Computed values

| formula | symmetry | case | experiment | functional | remark | result |
|---|---|---|---|---|---|---|
| antifluorite K2O | Fm-3m | - | volume = 22.22 Å³/atom (diffraction) | HSE06 hybrid DFT | - | volume 21.8 A^3/atom |
| lanthanum rhodium boride La₃Rh₅B₃ | #25 | - | - | r2SCAN meta-GGA | - | net magnetic moment μ 0.00 μ_B/atom |
| vanadium zinc oxide V₂Zn₄O | #164 | - | - | r2SCAN meta-GGA | - | energy change from FM to the most stable non-FM ordering -171 meV per magnetic atom |
| intermetallic GdPd₆In | #225 | - | - | r2SCAN meta-GGA | - | maximum local magnetic moment 7.00 μ_B; saturation magnetic polarisation Js 0.62 T; magnitude of the spin polarisation P at the Fermi energy 3 %; energy change from FM to the most stable non-FM ordering 4 meV per magnetic atom |
| barium lutetium thorium oxide BaLu₂ThO₆ | #26 | - | - | HSE06 hybrid DFT | - | volume 15.0 A^3/atom |
| LiOsO2F2 | Pnc2 | - | - | r2SCAN meta-GGA | - | volume 10.6 A^3/atom |
| sodium scandium zirconium selenide Na₃ScZrSe₅ | #8 | - | - | mBJ | - | theoretical minimum direct gap minus fundamental gap with the modified Becke–Johnson potential 0.09 eV |
| Os₃As₄Te₂ | #58 | - | - | r2SCAN+rVV10 | - | volume 18.9 A^3/atom |
| WMoF6 | P21/c | - | - | r2SCAN+U | - | formation energy -2.64 eV per atom |
| LiPd5Zn4 | P4/mmm | - | - | r2SCAN meta-GGA | - | net magnetic moment μ 0.00 μ_B/atom |
| NaAgIn2Se4 | I-4 | - | - | r2SCAN+rVV10 | - | formation energy -0.72 eV per atom |
| VF3 | R-3c | element: V | - | r2SCAN+U+V | - | mean r2SCAN linear-response U 5.47 eV; average intersite interaction V with the ligands from r2SCAN linear-response theory 1.36 eV |
| Sr₂NiO₃Cl | #129 | - | - | r2SCAN+rVV10 | the magnetic order is undecided | net magnetic moment μ 0.14 μ_B/atom |
| Li₂AgAsSe₄ | #82 | - | - | HSE06 hybrid DFT | - | theoretical smallest direct gap 1.96 eV |
| intermetallic LaAgPb | #186 | - | - | r2SCAN meta-GGA | - | calculated density 9.10 g/cc; signed distance to the hull of all other phases (positive above) -63 meV/atom; E_coh per atom 3.82 eV per atom; DOS at EF 0.07 per eV per atom |
| CaYbHf2O6 | P21/m | - | - | r2SCAN meta-GGA | - | net magnetic moment μ 0.00 μ_B/atom |
| intermetallic NiIr₄ | #139 | - | - | r2SCAN meta-GGA | - | volume 13.5 A^3/atom |
| Cr3V3O10 | P-1 | - | - | r2SCAN+U | - | formation energy -2.42 eV per atom |
| lithium molybdenum nitride Li₂MoN₂ | #164 | - | - | HSE06 hybrid DFT | - | formation energy -0.47 eV per atom |
| ordered CsI₀.₇₅Br₀.₂₅ | #25 | - | - | HSE06 hybrid DFT | - | volume 70.8 A^3/atom |
| ordered Rb₁.₅Na₀.₅O | #72 | - | - | DFT (PBE) | - | net magnetic moment μ 0.00 μ_B/atom |
| Tl2VBr5 | Cmcm | - | - | r2SCAN+U+rVV10 | - | formation energy -0.98 eV per atom |
| ordered Mg₀.₂₅Hg₀.₇₅Se | #121 | - | - | HSE06 hybrid DFT | - | theoretical energy band gap 0.78 eV |
| trigonal yttrium oxide fluoride | - | - | density = 5.23 g/cm³ (rhombohedral, powder, X-ray density, X-ray diffraction) | r2SCAN meta-GGA | - | calculated density 5.23 g/cc; signed distance to the hull of all other phases (positive above) -27 meV/atom; E_coh per atom 6.81 eV per atom |